First-principles data

Task: estimate the r2SCAN result for CsNa5O3 in Cmc21.
Answer: total magnetic moment per atom 0.0 μB/atom

Task: estimate the r²SCAN+D4 result for the bismuth arsenate(100) surface in I41/amd.
Answer: ionisation energy 7.6 eV

Q: What does r²SCAN+rVV10 give for Ca(OH)I in Pnma?
A: The calculated energy gap is 4.2 eV.

Task: estimate the vdW-DF-cx result for hexagonal InGaO3 in P63/mmc.
Answer: E_f -1.8 eV/atom

Q: What does r2SCAN give for the PdPtSi(100) surface in Pnma?
A: The specific surface energy is 1.6 J/m².

Q: What does r2SCAN give for ZrCoAs in Pnma (remark: the magnetic order is undecided)?
A: The largest site-resolved magnetic moment is 0.39 Bohr magnetons, the magnetisation μ0M is 0.00 T, the absolute spin polarisation at the Fermi level is 0.0 % and the lowest energy among non-FM spin configurations, referenced to FM is -2 meV per magnetic atom.

Task: estimate the VASP (PBE, initial state) result for the silicon dimer terminated by H2N– (left) and –F (right) at a strain of +1.5%.
Answer: N 1s core-level shift -0.29 eV

Task: estimate the r2SCAN result for Pd8P in Pnma.
Answer: E_f -0.2 eV/atom

Task: estimate the PET-MAD, on a structure that it relaxed and DFT didn't result for the TlAg6Te4(001) surface in I4/mmm.
Answer: MLIP adsorption energy E_ads of O at the MLIP-relaxed geometry 2.26 eV, adsorption energy E_ads of OOH (structure optimized and energy computed with a machine-learning interatomic potential) 4.06 eV and oxygen adsorption energy minus OOH adsorption energy, relaxed and evaluated with a machine-learning interatomic potential -1.80 eV

Q: What does RPBE give for the IrGaSn(111) surface in F-43m?
A: The CH3 adsorption energy (RPBE) is 0.84 eV.

Q: What does r²SCAN+rVV10 give for yttrium palladium bismuthide in P4/nmm?
A: The calculated energy gap is 0.0 eV.
Measurements on YPdBi (F-43m) find a band gap of 0.1 eV (4.6 K, scanning tunnelling spectroscopy).

Task: estimate the r2SCAN result for La4NiN in C2/m.
Answer: E_f -0.6 eV/atom

Q: What does r2SCAN give for the Re5Si3(101) surface in I4/mcm?
A: The specific surface energy is 1.9 J/m².

Task: estimate the r2SCAN result for SrCd2Br6 in R-3.
Answer: hole effective mass in the heaviest direction 5.19 m_0, splitting between the top two valence bands at the VBM 0.12 eV, minimum energy separation to the next conduction band for states near the CBM 1.15 eV, smallest separation ΔE_min to the next band for near-edge hole states 0.00 eV, energy separation between the CBM and the opposite-spin conduction band edge 0.00 eV and energy separation between the VBM and the opposite-spin valence band edge 0.00 eV

Q: What does HSE06+D3 give for ordered AlSb0.5As0.5 in Pmc21?
A: The calculated direct band gap is 1.56 eV and the crystal density is 4.16 g/cc.

Task: estimate the r2SCAN result for CsAlSiO4 in F-43m.
Answer: E_f -3.0 eV/atom

Task: estimate the r2SCAN result for Ra2Pd2PtTl in Cm.
Answer: E_f -0.5 eV/atom

Task: estimate the r2SCAN result for B in Si(001) at −1% strain under As at Δμ = −0.55 eV.
Answer: clearing chemical potential -0.975 eV, mean surface stress ⟨f⟩ 1.85 N/m, phase-boundary distance 0.42 eV and ΔE (segregation) 0.0352 eV

Task: estimate the r²SCAN+rVV10 result for Ag2BeBr4 in Fd-3m.
Answer: V/N 24 Å³/atom

Q: What does r2SCAN give for ScUO4 in P4/mmm?
A: The calculated energy gap is 0.0 eV.

Task: estimate the r2SCAN result for the CsAu3Sn4(0001) surface in P-3m1 (alternative termination).
Answer: specific surface energy 0.5 J/m²

Task: estimate the r2SCAN result for the Ca7Ag4Si4(001) surface in Immm.
Answer: specific surface energy 0.5 J/m²

Task: estimate the VASP (RPBE) result for the Ir-terminated Ir/Re bilayer supported on Ru(0001) under 100 Pa at 100 °C.
Answer: lowest swap energy with the first subsurface layer 0.91 eV, energy barrier for the OH + H reaction 0.60 eV and decimal logarithm of the time required for cleaning, in s 5.01

Task: estimate the r2SCAN result for Hf2NbN3 in P63/mmc.
Answer: E_f -1.6 eV/atom

Task: estimate the r²SCAN+rVV10, against HSE06's band edges result for hydrogen in an interstitial position (H_i) in anti-CdCl2-type cesium oxide in R-3m.
Answer: depth of the defect's deepest level from the nearer band edge 0.06 eV, donor energy level below the bottom of the conduction band 0.06 eV and acceptor level of interstitial hydrogen above the valence-band maximum 2.21 eV

Q: What does VASP (PBE+U) give for Ag(100)|NiO|MgO?
A: The work function is 2.83 eV, the ordering energy is 49.1 meV and the work of separation (WoS) is 0.452 J/m².

Q: What does r2SCAN give for YbCo2Ge2 in I4/mmm?
A: The V/N is 15 Å³/atom.

Q: What does r2SCAN give for PdTl2 in P-3m1?
A: The V/N is 25 Å³/atom.
Experiment gives PdTl2 (I4/mcm) a volume of 21.58 Å³/atom (diffraction).

Q: What does PBE give for B1 yttrium monosulfide?
A: The crystal density is 4.75 g/cc, the energy relative to competing phases is -209 meV per atom, the cohesion energy is 5.65 eV/atom and the DOS(EF) is 0.47 per eV per atom.
Experimentally, it has a density of 4.95 g/cm³ (cubic, theoretical density).

Q: What does r2SCAN give for Ca2GdNbO6 in P21?
A: The V/N is 13 Å³/atom.

Task: estimate the band alignment in G0W0 (on r²SCAN's bands) result for the Si(BO3)Cl(010) surface in Cc.
Answer: G0W0 ionization potential 10.78 eV and EA (G0W0, most stable surface) 0.91 eV

Q: What does r2SCAN give for hydrogen in an interstitial position (H_i) in gamma-Cu9Al4?
A: The binding energy for single-H insertion is -0.46 eV, the excess volume of the cell with one added H atom over the pristine cell is 3.2 Å3 and the change in total magnetic moment of the cell on adding one H atom is 0.00 Bohr magnetons.